Simulation summary

At the r2SCAN+rVV10 level, C8H12N2O6 (P2_1/c) shows an electron effective mass at 16° from the normal to the bc plane of 4.1 m0, an effective mass m_n* for electrons 16° away from the c axis of 9.9 m0 and a m_e*[010] of 11 m0. At the r2SCAN+U level, AgFeO2 (C2/c) shows a nearest-neighbour bond length d(Fe–O) of 2.02 Å and a nearest-neighbour bond length d(Ag–O) of 2.13 Å. At the r2SCAN+U+rVV10 level, Cs2NaNiCl6 (P-3m1) shows a per-atom electron population of the occupied Cs(5p) states of 6.0, a Cs 5p-band center vs. E_F (occupied states) of -6.16 eV, a per-atom electron population of the occupied Ni(3d) states of 8.2, a Ni 3d-band center vs. E_F (occupied states) of -3.37 eV, a per-atom electron population of the occupied Cl(3p) states of 5.6 and a Cl 3p-band center vs. E_F (occupied states) of -1.55 eV. At the HSE level, CsRbSb2O4 (C2) shows a calculated E_g^dir of 3.41 eV, a calculated band gap with SOC of 3.37 eV and a calculated minimum direct band gap with spin-orbit coupling of 3.40 eV. At the r²SCAN level, TlC4O2F2 (P-1) shows an elastic stiffness constant C44 of 11.4 GPa, an elastic stiffness constant C55 of 6.0 GPa, an elastic stiffness constant C66 of 5.6 GPa, an elastic stiffness constant C14 of -0.5 GPa, an elastic stiffness constant C15 of -1.3 GPa and an elastic stiffness constant C16 of -2.2 GPa. At the r²SCAN level, NiZnGa4 (P4/mcc) shows a per-atom electron population of the occupied Ni(3d) states of 8.9, a Ni 3d-band center vs. E_F (occupied states) of -2.43 eV, a per-atom electron population of the occupied Zn(3d) states of 9.9, a Zn 3d-band center vs. E_F (occupied states) of -7.96 eV, a per-atom electron population of the occupied Ga(4s) states of 1.2 and a Ga 4s-band center vs. E_F (occupied states) of -5.91 eV. At the r²SCAN level, Co2MnSi (P4/mmm) shows an atomic volume of 11 Å³ per atom. Measurements on Co2MnSi (Fm-3m) find a volume of 11.09 Å³/atom (diffraction). At the r²SCAN level, CmRuCu (Imma) shows a ΔE_f with SOC of -0.246 eV atom⁻¹ and a DOS at E_F with SOC of 0.65 per eV per atom. According to r2SCAN+rVV10, W3MoSe4S4 (P3m1) has an average partial charge on tungsten by Bader partitioning of 1.26 e, an average partial charge on molybdenum by Bader partitioning of 1.33 e, an average partial charge on selenium by Bader partitioning of -0.57 e and an average partial charge on sulfur by Bader partitioning of -0.71 e. According to r2SCAN+rVV10, Cs2Na2ZnAs2 (R-3m) has an atomic volume of 36 Å³ per atom. According to r2SCAN+rVV10, K3La3TiS8 (R-3m) has an EFG tensor eigenvalue V_zz for K of -1.79 ×10²¹ V/m², an EFG asymmetry parameter η at the K site of 0.37, an unsigned quadrupole coupling constant (QCC) of K of 2.61 MHz, a highest ν_NQR(K) of 1.34 MHz, an EFG tensor eigenvalue V_zz for La of 10.4 ×10²¹ V/m² and an EFG asymmetry parameter η at the La site of 0.19. According to r²SCAN, KCuPu2S4 (Cmcm) has a conduction-band effective mass of 3.00 m0. At the r2SCAN+rVV10 level, Y4AlTeSe2 (P2/m) shows a worst-axis resistivity scaling figure of merit ρ_0 × λ of 32.3 ×10⁻¹⁶ Ω m². According to r²SCAN, CoFeAlO4 (P4_122) has an asymptotic Curie temperature of -335 K. At the r²SCAN level, Ba5Ag4In (P4/mmm) shows a worst-axis resistivity scaling figure of merit ρ_0 × λ of 34.2 ×10⁻¹⁶ Ω m². According to r2SCAN+rVV10, TlMgScTe3 (P2_1/m) has an EFG tensor eigenvalue V_zz for Tl of 5.57 ×10²¹ V/m², an EFG asymmetry parameter η at the Tl site of 0.02, an EFG tensor eigenvalue V_zz for Mg of 0.42 ×10²¹ V/m², an EFG asymmetry parameter η at the Mg site of 0.99, an unsigned quadrupole coupling constant (QCC) of Mg of 2.02 MHz and a highest ν_NQR(Mg) of 0.535 MHz. According to r2SCAN + spin-orbit coupling, FrCeCl5 (Immm) has a r2SCAN band gap with spin-orbit coupling of 1.57 eV. At the r²SCAN level, the 99Ru Mössbauer parameters of ScCo2RuB (P4/mmm) shows an isomeric shift of ruthenium referred to Ru metal of -0.18 mm/s, an electric quadrupole interaction parameter eQV_zz for ruthenium of -0.80 mm/s, an EFG tensor eigenvalue V_zz for Ru of -10.3 ×10²¹ V/m² and an EFG asymmetry parameter η at the Ru site of 0.00. According to r²SCAN, CaSnF6 (R-3) has a Pugh ratio (K/G) of 0.52, a longitudinal speed of sound of 2.72 km s⁻¹, a v_t of 2.00 km s⁻¹, a Debye sound velocity v_D of 2.15 km s⁻¹, a Debye temperature θ_D of 249 K and a minimal lattice thermal conductivity (k_min) of 0.56 W m⁻¹ K⁻¹. According to r²SCAN, Mg3NiAu4 (P4/mmm) has a modulus of rigidity of 29.8 GPa, a modulus of elasticity of 81.9 GPa, a Poisson coefficient of 0.37, a density of 11.6 g cm⁻³, a K of 107 GPa and a Ranganathan–Ostoja-Starzewski anisotropy index of 6.9. At the r²SCAN level, Co3NiAs4 (Pm) shows an atomic volume of 14 Å³ per atom. According to r²SCAN, LaAg5Cl8 (I-4) has a per-atom electron population of the occupied Ag(4d) states of 9.9, a barycentre of the filled part of the Ag 4d band referenced to the valence band edge E_v of -1.97 eV, a per-atom electron population of the occupied La(5d) states of 1.6, a per-atom electron population of the occupied La(4f) states of 0.2, a barycentre of the filled part of the La 4f band referenced to the valence band edge E_v of -2.36 eV and a per-atom electron population of the occupied Cl(3p) states of 5.5. According to r²SCAN, ScZrRuCu (F-43m) has an average partial charge on scandium by Bader partitioning of 1.52 e, an average partial charge on zirconium by Bader partitioning of 1.44 e, an average partial charge on ruthenium by Bader partitioning of -1.99 e and an average partial charge on copper by Bader partitioning of -0.97 e. According to r2SCAN+rVV10, CsK2Au3Bi2 (R-3m) has an in-plane (ab) electron effective mass of 0.16 m0 and an effective mass of electrons along the crystallographic c axis of 0.66 m0.